## Fe3RuN in #221
r2SCAN results
degree of spin polarization of the current: 42 %
smallest unscreened plasma frequency for any polarisation direction: 3.41 eV
largest principal plasma frequency: 3.41 eV
resistivity–MFP product: 14.9 10⁻¹⁶ Ω m²
minimum ρλ over the transport axes: 14.9 10⁻¹⁶ Ω m²
resistivity × electron MFP, worst axis: 14.9 10⁻¹⁶ Ω m²

## Li4HfTiN4 in #10
r2SCAN results
magnetization M: 0.00 Bohr magnetons per atom

## Cs2PbI6 in #225
HSE06 results
calculated Eg: 0.00 eV

## alpha-lithium iodate
r2SCAN results
magnetization M: 0.00 Bohr magnetons per atom

## Ca5Si2N6 in C2/m
r2SCAN results
volume: 14.2 Å³ per atom

## CaPt2Ga2 in #139, wavelength: 633, thickness: 10
PBEsol, from the optical spectrum results
conduction-electron plasma energy: 6.10 eV

## dirubidium tungstate in #12
HSE06 results
calculated Eg: 6.17 eV

## KEuS2 in #166
r2SCAN results
formation energy from the elements: -1.85 eV atom⁻¹

## Be(CN)2 in #215
a learned potential, at 300 K with vibrations, on a structure that the potential relaxed and DFT didn't results
V(300 K) from an ML potential including phonons: 15.17 Å³ per atom

## CsRbSe in Pnma, temperature: 300
Boltzmann equation in PET-MAD, on a structure that the potential relaxed and DFT didn't results
relative weight of the Wigner coherence term in κ_lat at 300 K (BTE with an ML interatomic potential): 18 %
four-phonon scattering fraction for heat-carrying phonons at 300 K (BTE, MLIP): 15 %
cutoff MFP giving half of the total lattice thermal conductivity at 300 K by the BTE with a machine-learned force field: 8.7 nm

## Mg4Ag3Bi in P4/mmm
r2SCAN results
volume: 20.1 Å³ per atom

## Cu3Au-type Zr3In
PBE results
volume: 22.4 Å³ per atom
measured: volume 22.18 Å³/atom (diffraction)

## CsRbO2 in #15
r2SCAN results
remark: without LO-TO splitting
highest phonon wavenumber at q = 0 (without LO–TO splitting): 823 cm-1

## BaMg2F6 in P4/mmm
HSE06 results
calculated minimum direct band gap: 9.74 eV

## RbTlSb2Te4 in C2
r2SCAN+rVV10 results
remark: without LO-TO splitting
highest phonon wavenumber at q = 0 (without LO–TO splitting): 165 cm-1

## AcBiBr in #63, wavelength: 633, thickness: 10
r2SCAN, from the optical spectrum results
conduction-electron plasma energy: 3.40 eV

## Y2Ru2I in #194
r2SCAN+rVV10 results
remark: the magnetic order is undecided
maximum local magnetic moment: 0.43 μB
magnetic polarization J: 0.09 T
Fermi-level spin polarization magnitude: 5 %
min(E_non-FM) − EFM: 0.0 meV per magnetic atom

## CaB2C2 in #140
r2SCAN results
static dielectric constant: 18.8

## YTeCl in #11
HSE06 results
calculated Eg: 2.48 eV

## SrMg5As4 in P2/m
r2SCAN+rVV10, without spin-orbit coupling results
effective mass of electrons: 0.38 m0

## Sc2Rh6C in #225
anisotropic Eliashberg theory in PBEsol results
critical temperature within the anisotropic Migdal–Eliashberg formalism: 0.0 K

## La3AcTe2 in #107
r2SCAN+rVV10 results
volume: 32.9 Å³ per atom

## CaMg5SbAs3 in #156
r2SCAN, averaged at 300 K results
average hole effective mass: 0.72 m0

## KMo3S3 in #176, wavelength: 633, thickness: 10
r2SCAN+rVV10 results
yellowness (b*): -9
C* value in CIELAB colour space: 9
planar-surface αs: 64 %
visible light transmittance of a film 10 nm thick: 45 %
width of the hyperbolic energy window: 0.49 eV
reflectance difference between polarizations at 633 nm: 8 points

## Mg4Cd2In2Te in P-3m1
r2SCAN results
formation energy from the elements: -0.09 eV atom⁻¹

## NaAuTe in P21/m
r2SCAN+rVV10 results
lowest Γ-point optical vibrational wavenumber: 30 cm-1
highest zone-centre phonon wavenumber with the longitudinal-optical (LO) correction: 203 cm-1

## Li2CaY4Cu3 in #123
r2SCAN results
ρ: 4.20 g/cm³
energy above the lowest-energy combination of other phases: 64 meV/atom
cohesive energy per atom: 3.43 eV atom⁻¹
density of states at the Fermi energy: 0.72 per eV per atom

## AlB2 in P6/mmm
PBEsol, at 300 K with vibrations results
finite-temperature volume V at 300 K (DFT-PBEsol, vibrations included): 8.62 Å³ per atom

## Ti2MoB2 in #65
r2SCAN results
magnetization M: 0.00 Bohr magnetons per atom

## SrMg2N2 in #164
an independent-particle absorption spectrum (r2SCAN, shifted to HSE06's gap) results
birefringence at a wavelength of 589 nm: 0.089
index of refraction n for 589 nm light: 2.37
calculated blueshift of the optical absorption onset from the electronic band gap: 0.02 eV

## CaPdN in #123
r2SCAN+rVV10 results
formation energy from the elements: -0.65 eV atom⁻¹

## Ni3Ga7 in #229
r2SCAN results
ρ: 7.54 g/cm³
cohesive energy per atom: 3.69 eV atom⁻¹
density of states at the Fermi energy: 0.21 per eV per atom